Compound	Symmetry	System	experiment	Theory	Remark	Result
GaVO4	I-4	-	-	SevenNet-l3i5+D3(BJ) (machine-learned potential)	-	Hill-averaged shear modulus GH 10.24 GPa; Young's modulus (Voigt–Reuss–Hill average) 22.53 GPa; C11 29.24 GPa; C12 -11.34 GPa; C13 5.97 GPa; C33 31.50 GPa
SrNi2GaSi	P4/nmm	-	-	r2SCAN	-	DOS within ~0.4 eV of EF 0.653 states/eV per atom
cubic Ir3Sn	Pm-3m, cubic	-	-	PBEsol	-	DOS within ~0.4 eV of EF 0.993 states/eV per atom
tetragonal ordered Os4Al0.5Ga0.5	P4/m, tetragonal	1/1 SL	-	LDA	-	calculated band gap 0.00 eV
rhombohedral Sc4AuCuAgCd	R3m, rhombohedral	1/1 SL	-	PBEsol	-	DOS within ~0.4 eV of EF 0.913 states/eV per atom
cubic Ca2SiGeO6	Fm-3m, cubic	1/1 SL	-	SCAN	-	heat of formation -2.82 eV per atom
tetragonal ordered Mg0.5Cd0.5Se	P4/mmm, tetragonal	-	-	PBEsol	-	heat of formation -0.85 eV per atom
CoCuF4	P-421m	2 + 2 superlattice	-	HSE06	-	maximum site-projected spin moment 2.788 μB
Cr6CuPt	Pm-3	1 + 1 superlattice	-	SevenNet-0 (machine-learned potential)	-	heat of formation 0.02 eV per atom
NiAs-type BaO	P63/mmc	-	BaO (NaCl type, Fm-3m): bulk modulus = 69 GPa (mean cation polyhedral modulus, equals crystal's by symmetry)	HSE06	-	bulk modulus K 74 GPa
orthorhombic Cu4NiAg	Amm2, orthorhombic	-	-	PET-OMat-S (machine-learned potential)	-	bulk modulus K 141 GPa
orthorhombic Nb2NiPt	Pmm2, orthorhombic	1/1 SL	-	LDA	-	DOS within ~0.4 eV of EF 0.953 states/eV per atom
Al6BiSbTe4	P4/mmm	1 + 1 superlattice	-	r2SCAN	-	DOS within ~0.4 eV of EF 0.324 states/eV per atom
CsGdS2	R-3m	-	-	HSE12s	-	calculated band gap 2.77 eV
VSe2H	-	2D sheet	-	rVV10	-	electron affinity χ 4.47 eV
tetragonal Co4Ag2AlSn	P4/mmm, tetragonal	2/2 SL	-	LDA	-	DOS within ~0.4 eV of EF 1.021 states/eV per atom; spin polarization ratio near the Fermi energy -39.43 %; maximum site-projected spin moment 0.766 μB; MAE per atom (> 0 for easy axis) -0.021 meV per atom; volumetric magnetocrystalline anisotropy Kmc (positive for easy axis, negative for easy plane) -0.268 MJ/m³; μ_orb of the most magnetic element 0.041 μB
orthorhombic PrNi2In	Pmma, orthorhombic	-	-	PBEsol	-	DOS within ~0.4 eV of EF 2.315 states/eV per atom; spin polarization ratio near the Fermi energy 75.10 %; maximum site-projected spin moment 1.851 μB
triclinic Cu2InAlS2Se2	P1, triclinic	-	-	AM05	-	electron band mass 0.13 m_0
CuIrAl10	Pmmm	1 + 1 superlattice	-	SCAN	doubtful: it includes the strain energy of another functional's geometry	heat of formation -0.25 eV per atom
hexagonal ordered TiSe0.5S0.5	P-6m2, hexagonal	4/4 SL	-	GFN1-xTB (tight binding)	-	mean atomic volume 16.8 Å³/atom
hcp Sn	P63/mmc	-	Sn (I41/amd): volume = 27.05 Å³/atom (diffraction)	r2SCAN	-	mean atomic volume 27.0 Å³/atom
zircon-type ScPO4	I41/amd, tetragonal	-	-	PBEsol	-	heat of formation -3.03 eV per atom
hexagonal TaZn3	P-6m2, hexagonal	-	-	AM05	-	DOS within ~0.4 eV of EF 0.512 states/eV per atom
trigonal Cs3RbK2As2	P3m1, trigonal	-	-	r2SCAN	-	calculated band gap 0.36 eV
orthorhombic Co2CuAl3	Cmmm, orthorhombic	-	-	EAM (force field)	-	maximum phonon frequency at Γ (simulation cell) 329.2 cm^-1
tetragonal CaYSe2	P4/mmm, tetragonal	-	-	HSE06	-	heat of formation -2.07 eV per atom
orthorhombic La2ZnCdSi2	Imm2, orthorhombic	1/1 SL	-	r2SCAN	-	average distance between Cd and its 3 nearest neighbours 2.590 Å
CaMgZn2O2S2	P3m1	1 + 1 superlattice	-	r2SCAN	-	electron band mass 0.30 m_0
tetragonal Cs2CaMgSb2	P-4m2, tetragonal	-	-	PBEsol	doubtful	static εr 11.9
tetragonal SrCuGaN	P4/nmm, tetragonal	-	-	PBEsol+D3(BJ)-ATM	-	mean atomic volume 16.2 Å³/atom
orthorhombic VMoGe4	Cmme, orthorhombic	2/2 SL	-	HSE06	-	mean atomic volume 14.6 Å³/atom
tetragonal NiPdSi	P4/nmm, tetragonal	-	-	PBEsol	-	calculated band gap 0.00 eV